DFT results

WCuO3 (Pm-3m) by MACE-MPA-0 (machine-learned potential) (remark: without LO-TO splitting) → highest optical phonon frequency at Γ 537 cm-1
TaTiC2 (P4/mmm), uniaxial ε_[100] = +2%, ε⊥ = 0 by DFT (PBEsol) (remark: without LO-TO splitting) → highest optical phonon frequency at Γ 635 cm-1
AlPtCo2 (Pmmm) by PET-OMat-S (machine-learned potential) (remark: without LO-TO splitting) → highest optical phonon frequency at Γ 311 cm-1
GaCaGeH (P3m1) by r2SCAN meta-GGA (remark: without LO-TO splitting) → highest optical phonon frequency at Γ 1248 cm-1
half-Heusler ZnLiN, ε_biax = +1.6% in the (110) plane by PBE+D3 (remark: without LO-TO splitting) → highest optical phonon frequency at Γ 532 cm-1
TaP (P-6m2), on the lattice of MoP by PET-MAD-S 1.6 (machine-learned potential) (remark: without LO-TO splitting) → highest optical phonon frequency at Γ 429 cm-1; vs measured: unstrained TaP (non-centrosymmetric body-centred tetragonal (NbAs type), I41md): highest zone-centre phonon 410.9 cm⁻¹ (single crystal, 300 K, polarized micro-Raman)
BiSbSe3, two-dimensional (2D) nanosheet, biaxial in-plane strain ε = +1.2% by DFT (PBEsol) (remark: without LO-TO splitting) → highest optical phonon frequency at Γ 194 cm-1
CaF2-type NiSi2, ε_biax = +1.5% in the (001) plane by DFT (PBEsol) (remark: without LO-TO splitting) → highest optical phonon frequency at Γ 353 cm-1